First-principles data

| Crystal | Symmetry | System | Theory | Result | experimental value |
|---|---|---|---|---|---|
| Sn3C2Ge | Imm2, orthorhombic | - | GGA-PBEsol | volumetric mass density 6.477 g/cc; nearest-neighbor distance averaged over all atoms 2.259 angstrom; a-axis lattice constant 3.755 angstrom; b-axis lattice constant 11.43 angstrom; unit-cell edge length c 5.411 angstrom; mean first-shell distance at the Sn site 2.221 angstrom | - |
| fcc Cu | - | biaxial ε_∥ = +1.6%, (001) plane | GGA-PBE | volumetric mass density 8.690 g/cc; nearest-neighbor distance averaged over all atoms 2.563 angstrom; shortest Cu–neighbor distance in the first coordination shell 2.563 angstrom; maximum distance from Cu to its first-shell neighbors 2.616 angstrom; out-of-plane strain normal to (001) -2.487 % | unstrained Cu (Fm-3m): density 8933 kg/m³, or 8.933 g/cm³ |
| KAgN2O4 | Cm, monoclinic | - | GGA-PBE | volumetric mass density 2.601 g/cc; nearest-neighbor distance averaged over all atoms 1.565 angstrom; a-axis lattice constant 8.644 angstrom; b-axis lattice constant 4.275 angstrom; unit-cell edge length c 8.311 angstrom; angle β between the conventional lattice vectors a and c 96.51 ° | - |
| HfSi5Ge5C | Cm | - | GGA-PBEsol | volumetric mass density 4.754 g/cc; nearest-neighbor distance averaged over all atoms 2.249 angstrom; a-axis lattice constant 12.57 angstrom; b-axis lattice constant 3.889 angstrom; unit-cell edge length c 10.91 angstrom; angle β between the conventional lattice vectors a and c 114.7 ° | - |
| HfTi3O8 | P-4m2 | - | GGA-PBEsol | volumetric mass density 6.238 g/cc; nearest-neighbor distance averaged over all atoms 1.933 angstrom; a-axis lattice constant 3.419 angstrom; unit-cell edge length c 10.25 angstrom; mean Ti-site bond distance (CN = 4) 1.917 angstrom | - |
| cubic CaHfO3 | - | - | GGA-PBE | volumetric mass density 6.412 g/cc; nearest-neighbor distance averaged over all atoms 2.221 angstrom; a-axis lattice constant 4.102 angstrom; mean Hf-site bond distance (CN = 6) 2.051 angstrom | - |
| InAlP2 | R-3m, rhombohedral | - | GGA-PBE | volumetric mass density 4.515 g/cc; nearest-neighbor distance averaged over all atoms 2.606 angstrom; a-axis lattice constant 3.755 angstrom; unit-cell edge length c 18.41 angstrom; mean P-site bond distance (CN = 6) 2.660 angstrom | - |
| SrCd | Pm-3m | - | GGA-PBE | volumetric mass density 4.990 g/cc; nearest-neighbor distance averaged over all atoms 3.510 angstrom; a-axis lattice constant 4.053 angstrom; mean Sr-site bond distance (CN = 8) 3.510 angstrom | a = 4.003 Å (diffraction) |
| GaAl3O6 | R-3, rhombohedral | R-3 atomic arrangement with 12% mixed pairs | GGA-PBEsol | volumetric mass density 4.626 g/cc; nearest-neighbor distance averaged over all atoms 1.869 angstrom; a-axis lattice constant 4.830 angstrom; unit-cell edge length c 26.29 angstrom | - |
| C15 YIr2 | Fd-3m, cubic | biaxial ε_∥ = -1%, (001) plane | GGA-PBEsol | volumetric mass density 15.09 g/cc; nearest-neighbor distance averaged over all atoms 2.776 angstrom; shortest Ir–neighbor distance in the first coordination shell 2.623 angstrom; maximum distance from Ir to its first-shell neighbors 2.650 angstrom; out-of-plane strain normal to (001) 1.076 % | - |
| GaYN2 | Pmc21, orthorhombic | - | GGA-PBE | volumetric mass density 5.258 g/cc; nearest-neighbor distance averaged over all atoms 2.044 angstrom; a-axis lattice constant 3.541 angstrom; b-axis lattice constant 6.295 angstrom; unit-cell edge length c 5.288 angstrom; mean Y-site bond distance (CN = 4) 2.267 angstrom | - |
| AuSbS2 | C2/m | - | GGA-PBE | volumetric mass density 7.224 g/cc; nearest-neighbor distance averaged over all atoms 2.630 angstrom; a-axis lattice constant 7.016 angstrom; b-axis lattice constant 3.862 angstrom; unit-cell edge length c 7.347 angstrom; angle β between the conventional lattice vectors a and c 117.8 ° | - |
| BiFeS3 | R3m | - | GGA-PBEsol | volumetric mass density 6.061 g/cc; nearest-neighbor distance averaged over all atoms 2.324 angstrom; a-axis lattice constant 6.481 angstrom; unit-cell edge length c 8.155 angstrom; mean S-site bond distance (CN = 2) 2.324 angstrom | - |
| Zn4TeO7 | F-43m, cubic | - | LDA | volumetric mass density 5.555 g/cc; nearest-neighbor distance averaged over all atoms 1.891 angstrom; mean Zn-site bond distance (CN = 4) 1.903 angstrom | - |
| LiRuIn2 | Fm-3m, cubic | biaxial ε_∥ = +1.5%, (110) plane | GGA-PBEsol | volumetric mass density 8.291 g/cc; nearest-neighbor distance averaged over all atoms 2.775 angstrom; shortest Li–neighbor distance in the first coordination shell 2.773 angstrom; maximum distance from Li to its first-shell neighbors 2.829 angstrom; out-of-plane strain normal to (110) -1.062 % | - |
| Sr2ZrHfO6 | P4/mmm, tetragonal | - | GGA-PBEsol | volumetric mass density 6.425 g/cc; nearest-neighbor distance averaged over all atoms 2.230 angstrom; a-axis lattice constant 4.119 angstrom; unit-cell edge length c 8.239 angstrom; mean Hf-site bond distance (CN = 6) 2.059 angstrom | - |
| LiScF4 | R-3m | - | r²SCAN | volumetric mass density 3.217 g/cc; nearest-neighbor distance averaged over all atoms 2.103 angstrom; a-axis lattice constant 3.675 angstrom; unit-cell edge length c 16.93 angstrom; mean Li-site bond distance (CN = 8) 2.284 angstrom | - |
| pyrochlore Gd2Mo2O7 | - | under uniaxial strain of +1% in the [001] direction | GGA-PBEsol | volumetric mass density 7.508 g/cc; nearest-neighbor distance averaged over all atoms 2.078 angstrom; shortest Mo–neighbor distance in the first coordination shell 2.020 angstrom; maximum distance from Mo to its first-shell neighbors 2.022 angstrom; strain averaged over the two transverse directions -0.295 % | - |
| SnCdO2 | P4mm, tetragonal | - | rVV10 | volumetric mass density 6.091 g/cc; nearest-neighbor distance averaged over all atoms 2.245 angstrom; a-axis lattice constant 4.030 angstrom; unit-cell edge length c 4.417 angstrom; mean Cd-site bond distance (CN = 4) 2.244 angstrom | - |
| InGaP2 | Pmmn, orthorhombic | - | GGA-PBEsol | volumetric mass density 4.622 g/cc; nearest-neighbor distance averaged over all atoms 2.390 angstrom; a-axis lattice constant 4.224 angstrom; b-axis lattice constant 5.728 angstrom; unit-cell edge length c 7.322 angstrom; mean P-site bond distance (CN = 3) 2.442 angstrom | - |
| wurtzite MgO | P63mc | - | GGA-PBEsol | volumetric mass density 2.828 g/cc; nearest-neighbor distance averaged over all atoms 1.974 angstrom; a-axis lattice constant 3.301 angstrom; unit-cell edge length c 5.016 angstrom; shortest interatomic distance involving Mg 1.974 angstrom | MgO (Fm-3m): density 3.5 g/cm³ (pore-free) |
| TaNiGeSi | Pmn21, orthorhombic | - | GGA-PBEsol | volumetric mass density 9.841 g/cc; nearest-neighbor distance averaged over all atoms 2.411 angstrom; a-axis lattice constant 3.701 angstrom; b-axis lattice constant 5.726 angstrom; unit-cell edge length c 5.421 angstrom; mean Ta-site bond distance (CN = 12) 2.830 angstrom | - |
| LuAl3O6 | R3 | - | r²SCAN | volumetric mass density 6.139 g/cc; nearest-neighbor distance averaged over all atoms 1.898 angstrom; a-axis lattice constant 4.994 angstrom; unit-cell edge length c 13.22 angstrom; mean Lu-site bond distance (CN = 6) 2.238 angstrom | - |
| CuGeSeTe | P4/mmm | - | r²SCAN | volumetric mass density 6.724 g/cc; nearest-neighbor distance averaged over all atoms 2.720 angstrom; a-axis lattice constant 3.847 angstrom; unit-cell edge length c 5.719 angstrom; mean Cu-site bond distance (CN = 6) 2.767 angstrom | - |
| CoAg | P63/mmc | - | GGA-PBEsol | volumetric mass density 10.06 g/cc; nearest-neighbor distance averaged over all atoms 2.670 angstrom; a-axis lattice constant 2.670 angstrom; unit-cell edge length c 8.918 angstrom; mean Ag-site bond distance (CN = 12) 2.690 angstrom | - |
| matlockite-type BiOI | - | - | PBE+D3(BJ) | volumetric mass density 8.005 g/cc; nearest-neighbor distance averaged over all atoms 2.692 angstrom; a-axis lattice constant 4.002 angstrom; unit-cell edge length c 9.117 angstrom; mean I-site bond distance (CN = 18) 3.872 angstrom | density 7.92 g/cm³ (tetragonal, 298 K), a = 4.02, c = 9.16 Å (E0_1 type) |
| cubic PbZrO3 | Pm-3m | started as Pm-3m | GGA-PBEsol | volumetric mass density 8.104 g/cc; nearest-neighbor distance averaged over all atoms 2.242 angstrom; a-axis lattice constant 4.140 angstrom; shortest interatomic distance involving Pb 2.928 angstrom | density 7.9826 g/cm³ (cubic perovskite, 520 K, X-ray density from lattice constant), a = 4.15 Å (cubic, 573 K) |
| YGa3N4 | Cmmm, orthorhombic | - | GGA-PBE | volumetric mass density 6.616 g/cc; nearest-neighbor distance averaged over all atoms 2.147 angstrom; a-axis lattice constant 6.335 angstrom; b-axis lattice constant 8.717 angstrom; unit-cell edge length c 3.219 angstrom; mean Ga-site bond distance (CN = 6) 2.204 angstrom | - |
| MnFePd | Fmm2, orthorhombic | - | GGA-PBE | volumetric mass density 9.232 g/cc; nearest-neighbor distance averaged over all atoms 2.562 angstrom; a-axis lattice constant 3.794 angstrom; b-axis lattice constant 3.797 angstrom; unit-cell edge length c 10.85 angstrom; mean Pd-site bond distance (CN = 12) 2.681 angstrom | - |
| Ni3Pb2S2 | R-3m, rhombohedral | - | GGA-PBE | volumetric mass density 8.444 g/cc; nearest-neighbor distance averaged over all atoms 2.369 angstrom; a-axis lattice constant 5.690 angstrom; unit-cell edge length c 13.77 angstrom; mean first-shell distance at the Pb site 2.879 angstrom | density 8.72 g/cm³ (shandite), a = 5.576, c = 13.658 Å (shandite) |
| B2 CoAl | Pm-3m, cubic | - | GGA-PBEsol | volumetric mass density 6.343 g/cc; nearest-neighbor distance averaged over all atoms 2.445 angstrom; a-axis lattice constant 2.823 angstrom; mean Co-site bond distance (CN = 8) 2.445 angstrom | density 6.1 g/cm³, a = 2.854 Å (β) |
| Fe3Ge | Pm-3m | - | GGA-PBEsol | volumetric mass density 8.663 g/cc; nearest-neighbor distance averaged over all atoms 2.534 angstrom; a-axis lattice constant 3.584 angstrom; mean Ge-site bond distance (CN = 12) 2.534 angstrom | a = 3.66 Å (cubic L1_2 (ε1)) |